Within DFT-PBE, KLaZr2O6 (#121) ((001) biaxial strain, ε∥ = +1.6%, ε⊥ = 0) is found to have a mean nearest-neighbor separation of 2.233 angstrom, a shortest Zr–neighbor distance in the first coordination shell of 2.114 angstrom and a longest Zr–neighbour distance in the first coordination sphere of 2.142 angstrom.
rock-salt germanium(II) sulfide was studied in DFT-PBEsol, where its average volume per atom equals 19 A^3/atom. Measurements on GeS (Pnma) find a volume of 20.54 Å³/atom (diffraction).
ordered Ta0.5Nb0.5Si (#166) (under 20 GPa) was studied in DFT-PBE, where its calculated bandgap equals 0.0 eV.
AgLiTa2O6 (#146) was studied in DFT-PBE, where its calculated bandgap equals 2.4 eV.
Within DFT (r2SCAN), Cd5ZnS5Se (#157) is found to have a second-order elastic constant C13 of 43.78 GPa, a second-order elastic constant C33 of 100.1 GPa, a second-order elastic constant C44 of 16.13 GPa, an isotropic Poisson ratio (VRH) of 0.361, a longitudinal sound velocity vl (polycrystalline) of 4.217 km/s and an aggregate shear-wave velocity VS of 1.966 km/s.
BiIn3O6 (#146) was studied in SevenNet-0+D3(BJ) (machine-learned potential), where its GH equals 46.77 GPa, its E_VRH equals 125.8 GPa, its second-order elastic constant C11 equals 232.4 GPa, its second-order elastic constant C12 equals 137.1 GPa, its second-order elastic constant C13 equals 97.22 GPa and its second-order elastic constant C33 equals 148.6 GPa.
ordered Ga0.75Al0.25N (#215) (+1% [111] uniaxial strain) was studied in GFN1-xTB (tight binding), where its average volume per atom equals 13 A^3/atom.
Ir7Pt (#65) (biaxial ε∥ = -1.2%, (010) plane) was studied in rSCAN, where its density of electronic states g(E) within roughly 0.2 eV on either side of the Fermi level equals 0.938 states/eV per atom.
Within EAM (force field), MoCo (#166) (biaxial ε∥ = -1.5%, (0001) plane) is found to have a ΔE vs. the undeformed cell of 5.013 meV atom⁻¹ and a mean in-plane normal stress in the tension-positive convention of -3.990 GPa.
Cd5S3Se2 (R-3m) was studied in DFT-PBEsol, where its calculated bandgap equals 0.0 eV.
tin monocarbide (#186) (-1.6% [1-100] uniaxial strain) was studied in DFT-PBE, where its ΔE vs. the undeformed cell equals 3.010 meV atom⁻¹ and its longitudinal stress in uniaxial tension (+) or compression (−) equals -3.581 GPa.
Within PET-OMat-S (machine-learned potential), MnFeCoSn (#216) (-0.75% [110] uniaxial strain) is found to have an average volume per atom of 13 A^3/atom.
Within DFT (r2SCAN), cubic perovskite yttrium monoaluminate (under 7.5 GPa) is found to have an average volume per atom of 10 A^3/atom. Experimentally, YAlO3 (P63/mmc) at ambient pressure has a volume of 12.34 Å³/atom (diffraction).
Within MACE-MPA-0 (machine-learned potential), HfTaNb2C4 (#12) (remark: without LO-TO splitting) is found to have a highest optical phonon frequency at Γ of 681 cm⁻¹.
Within DFT-PBEsol, HfVN2 (P-6m2) is found to have a density of electronic states g(E) within roughly 0.2 eV on either side of the Fermi level of 0.442 states/eV per atom and an average band velocity magnitude at EF of 3.295 10⁵ m/s.
In2GaAl2As5 (#160) (biaxial ε∥ = -2%, (11-20) plane) was studied in DFT-PBEsol, where its lattice parameter a equals 4.083 angstrom, its cell length c equals 49.61 angstrom, its mass per unit volume equals 4.979 g/cm^3, its mean nearest-neighbor separation equals 2.458 angstrom, its shortest Ga–neighbor distance in the first coordination shell equals 2.414 angstrom and its longest Ga–neighbour distance in the first coordination sphere equals 2.498 angstrom.